Compound & Symmetry & Case & Theory & Remark & Result & expt. \\
\hline
Pb3CdSe2S2 & R-3m & 4 + 4 superlattice & DFT (PBEsol) & - & formation energy from the elements -0.52 eV per atom & - \\
Cs2MgCdBr6 & P-3m1 & 1 + 1 superlattice & LAK & doubtful & directionally averaged hole effective mass (harmonic mean) 1.406 mₑ & - \\
Na2BiSbS3Te & Cm, monoclinic & (1+1) SL & PET-OMat-S (machine-learned potential) & - & cell volume per atom 26.2 Å^3/atom & - \\
CdHg2Zn3Se3S3 & Cm & 1 + 1 superlattice & DFT (PBE) & - & formation energy from the elements -0.48 eV per atom & - \\
Co-Pt-Pd-Ni compound Co2Pt3PdNi2 & Pmm2, orthorhombic & - & EAM (force field) & - & G_Hill 61.25 GPa; Young's modulus (Voigt–Reuss–Hill average) 167.9 GPa; Γ-point frequency of the computational cell's topmost phonon branch 254.3 1/cm & - \\
Mn-Co compound MnCo3 & Pmm2, orthorhombic & - & optB86b-vdW & doubtful & density of electronic states g(E) within roughly 0.4 eV on either side of the Fermi level 1.534 states/eV per atom; spin polarization around the Fermi energy -5.76 %; largest local magnetic moment (spin contribution) 1.264 μ_B & Co0.75Mn0.25 (alloy, Fm-3m): ordered moment = 0.6 μB (for Co, average moment) \\
3R-tungsten disulfide & R3m, rhombohedral & - & PBE+D3(BJ) & - & cell volume per atom 17.4 Å^3/atom & volume = 17.74 Å³/atom (diffraction) \\
K2PtC2 & P-3m1 & - & DFT (PBE) & - & calculated energy gap 1.03 eV & - \\
sodium tantalum niobium oxide (Na2TaNbO6) & Pmm2, orthorhombic & (2+2) SL & SevenNet-0+D3(BJ) (machine-learned potential) & - & cell volume per atom 12.6 Å^3/atom & - \\
NbSiC2 & P63mc, hexagonal & - & PET-OMat-S (machine-learned potential) & - & cell volume per atom 12.5 Å^3/atom & - \\
Nb2CN & P-6m2, hexagonal & (3+3) SL & DFT (PBE) & - & calculated energy gap 0.00 eV & - \\
silver lithium bismuth antimonide (Ag2Li4BiSb) & P4/nmm, tetragonal & (2+2) SL & DFT (PBEsol) & doubtful: the cells may differ in a second way, such as a distortion that only some of them made, so their differences needn't come from the stated change & density of electronic states g(E) within roughly 0.4 eV on either side of the Fermi level 0.180 states/eV per atom & - \\
zirconium titanium vanadium silicide (ZrTi2VSi4) & Pmmm, orthorhombic & - & PET-OMAD-S (machine-learned potential) & - & G_Hill 50.51 GPa; Young's modulus (Voigt–Reuss–Hill average) 134.8 GPa; Poisson's ratio ν_H in the Hill approximation 0.334; v_L (polycrystal) 6.380 km/s; transverse wave speed c_T in a polycrystalline solid 3.183 km/s; Debye characteristic temperature from elastic data 435.2 K & - \\
Mn2Al2SiGe & P4/nmm & 2 + 2 superlattice & SevenNet-0 (machine-learned potential) & - & formation energy from the elements -0.30 eV per atom & - \\
hexagonal gadolinium oxide & P-3m1, trigonal & - & RPBE+U & - & calculated energy gap 3.92 eV & Gd2O3 (Ia-3): band gap = 5.5 eV \\
cubic CsCdCl3 & Pm-3m & - & PET-MAD-S 1.6 (machine-learned potential) & - & formation energy from the elements -1.80 eV per atom & CsCdCl3 (6-layer polytype, P63/mmc): formation enthalpy = -873 kJ/mol (powder, 298.1 K, solution calorimetry) \\